{"compound": "Ti₆Ir₇Al₁₆", "space_group": "Fm3̄m", "method": "DFT (r2SCAN)", "volume [Å³ per atom]": 15.2}
{"compound": "Na₂AgInI₆", "space_group": "R3", "method": "r2SCAN+rVV10", "volume [Å³ per atom]": 36.3}
{"compound": "FeNiIr₄Ga₂", "space_group": "P4/mmm", "method": "DFT (r2SCAN)", "volume [Å³ per atom]": 13.4}
{"compound": "chlorothiazide form I (C₇H₆O₄N₃S₂Cl)", "method": "r2SCAN+rVV10", "volume [Å³ per atom]": 11.1, "experiment": "volume = 11.34 Å³/atom (130 K, diffraction)"}